First-principles data

PW91 predicts that the (11-20) surface of InGaNSb (space group R3m) (3.9 Å film) has a computed lowest direct band-gap energy E_dir of 1.574 eV.
hybrid DFT (HSE06) gives the orthorhombic Ga3PSb2 (010) surface (space group Imm2, #44) (19.0 Å film) (remark: doubtful: the step to a band edge, which was taken from another method's bands, may not hold here) a computed lowest direct band-gap energy E_dir of 0.960 eV.
r2SCAN+D3(BJ) predicts that Sb2SSeTe (space group R3m) has a computed lowest direct band-gap energy E_dir of 0.845 eV.
DFT (PBEsol) predicts that the θ-Al2O3 (001) surface (5.4 Å film) has a computed lowest direct band-gap energy E_dir of 3.192 eV. In experiments on bulk Al2O3 (α (sapphire), R-3c), the band gap is 8.8 eV.
HSE06@PBE gives a (110) thin film of AlN (about 11 Å thick, with In for the outermost Al) a computed lowest direct band-gap energy E_dir of 1.396 eV.
MS2 predicts that HfSnO4 (space group Cmmm) has a computed lowest direct band-gap energy E_dir of 2.706 eV.
HSE06@PBE predicts that the rutile GeO2 (100) surface (space group P4_2/mnm, #136) (8.8 Å film) has a computed lowest direct band-gap energy E_dir of 3.873 eV. When bulk GeO2 (rutile, P42/mnm) is measured, the band gap is 4.6 eV (single crystal, spectroscopic ellipsometry).
DFT (LDA) predicts that the (010) surface of TiSiN2O (space group Cc) (11.6 Å film) has a computed lowest direct band-gap energy E_dir of 1.830 eV.